{"compound": "Zr2Hf3S8Te2", "space_group": "P-3m1", "system": "P dopant on a S site (P_S) (site 1 of 4), on 1 of 32 sublattice sites", "method": "r2SCAN+D3(BJ)", "lattice constant a [Å]": 3.695, "lattice constant c [Å]": 30.53, "mean distance from the doped site to its 3 nearest neighbours [Å]": 2.509, "change in volume per atom [%]": -0.007}
{"compound": "In4NP3", "space_group": "Pmm2", "system": "neutral antisite N on the P sublattice (N_P) (site 2 of 2), 32-atom cell, μi = μi(pure element)", "method": "LDA", "remark": "doubtful: it includes the strain energy of another functional's geometry", "formation energy [eV]": 1.11}
{"compound": "AlGa6As5Sb2", "space_group": "P1", "system": "Si dopant on a Sb site (Si_Sb) (next to 3 Al and 1 Ga), on 1 of 6 sublattice sites", "method": "r2SCAN", "remark": "doubtful", "substitution energy [eV]": 0.68}
{"compound": "FeMnCaSi2", "space_group": "I-4m2", "system": "Ge dopant on a Si site (Ge_Si), x_Ge = 25%", "method": "r2SCAN", "density of states within about 0.4 eV of the Fermi level [states/eV per atom]": 0.494, "spin polarisation near the Fermi level [%]": -10.28, "net spin moment of the cell [μB]": 8.162, "largest spin moment on one atom [μB]": 2.793}
{"compound": "MnCsTe2", "space_group": "P-1", "system": "neutral Te vacancy defect (Vac_Te) (8-fold site), 32-atom cell, μi = μi(pure element)", "method": "PBEsol", "formation energy [eV]": 1.30}
{"compound": "RaTe", "system": "film, in (110) orientation,, thickness ≈ 13 Å", "method": "TASK", "electron affinity [eV]": 0.93}
{"compound": "TiZr2TaSe8", "space_group": "C2/m", "method": "MS-B86bl", "density of states within about 0.4 eV of the Fermi level [states/eV per atom]": 0.344}
{"compound": "B11 AuTi", "space_group": "P4/nmm", "experiment": "a = 3.335, c = 6.028 Å", "method": "r2SCAN", "lattice constant a [Å]": 3.323, "lattice constant c [Å]": 6.096}
{"compound": "Ti2Cr2C3N", "space_group": "R-3m", "method": "r2SCAN+rVV10", "density of states within about 0.2 eV of the Fermi level [states/eV per atom]": 0.438}
{"compound": "cubic perovskite BaNbO3", "space_group": "Pm-3m", "system": "Li substituting for Nb, 1 in 8", "method": "HISS", "remark": "doubtful", "density of states within about 0.4 eV of the Fermi level [states/eV per atom]": 0.109}
{"compound": "Ca3Sc2HfAs6", "space_group": "C2/m", "system": "(010) surface, 11.8 Å film", "method": "HSE06", "calculated smallest direct gap [eV]": 0.994}
{"compound": "Zn2Zr4S", "space_group": "C2/m", "method": "PET-OMat-S (machine-learned potential)", "bulk modulus [GPa]": 107}
{"compound": "TiO2-II", "space_group": "Pbcn", "system": "Ag dopant on a Ti site (Ag_Ti), on 1 of 8 sublattice sites", "method": "r2SCAN+rVV10", "net spin moment of the cell [μB]": 1, "largest spin moment on one atom [μB]": 0.351}
{"compound": "IrRuTaMg", "space_group": "F-43m", "method": "PET-OMAD-S (machine-learned potential)", "lowest optical phonon at the zone centre (negative if imaginary) [cm⁻¹]": 155.6}
{"compound": "TiSiO4(001) surface", "space_group": "P2_1/c", "system": "slab thickness = 9.5 Å", "method": "r2SCAN", "ionization potential [eV]": 6.67}
{"compound": "K4Si2AsP3", "space_group": "Cm", "method": "PBEsol+D3(BJ)", "electron effective mass [m_e]": 0.74}
{"compound": "CuTa5(110) surface", "space_group": "C2/m", "system": "slab thickness = 9.6 Å", "method": "HSE12s", "remark": "doubtful: it includes the strain energy of another functional's geometry", "surface energy [J/m2]": 2.86}
{"compound": "D019 GaFe3", "system": "Pt dopant on a Fe site (Pt_Fe), x_Pt = 5.56%", "method": "r2SCAN", "density of states within about 0.4 eV of the Fermi level [states/eV per atom]": 0.581, "spin polarisation near the Fermi level [%]": -41.92, "net spin moment of the cell [μB]": 43.4, "largest spin moment on one atom [μB]": 2.762}
{"compound": "SnMnSb2O8", "space_group": "Cmmm", "method": "HISS", "remark": "not the ground state", "largest spin moment on one atom [μB]": 4.400}
{"compound": "YSi3", "space_group": "I4/mmm", "system": "Mn substituting for Y (17-fold site), 1 in 8", "method": "PBEsol", "density of states within about 0.4 eV of the Fermi level [states/eV per atom]": 0.408, "spin polarisation near the Fermi level [%]": -6.13, "net spin moment of the cell [μB]": 3.105, "largest spin moment on one atom [μB]": 3.133}
{"compound": "A15 Ta3Au", "space_group": "Pm-3n", "system": "Ti substituting for Au, 1 in 8", "method": "r2SCAN", "density of states within about 0.4 eV of the Fermi level [states/eV per atom]": 0.973}
{"compound": "Ni2RhSc4(0001) surface", "space_group": "R-3m", "system": "slab thickness = 7.2 Å", "method": "SevenNet-l3i5 (machine-learned potential)", "surface energy [J/m2]": 0.63}
{"compound": "NaLiY2F8", "space_group": "Cmcm", "system": "O substituting for F (next to 1 Na and 2 Y), 1 in 16", "method": "DD-PBE0", "remark": "doubtful", "calculated widest gap near the Fermi level [eV]": 7.545}
{"compound": "ordered Zr2Ge0.5Si0.5", "space_group": "P4/mcc", "method": "PET-OMat-S (machine-learned potential)", "elastic constant C44 [GPa]": 101.0, "Poisson's ratio (Hill average)": 0.211, "longitudinal speed of sound in a polycrystal [km/s]": 6.037, "transverse speed of sound in a polycrystal [km/s]": 3.655, "elastic Debye temperature [K]": 444.6}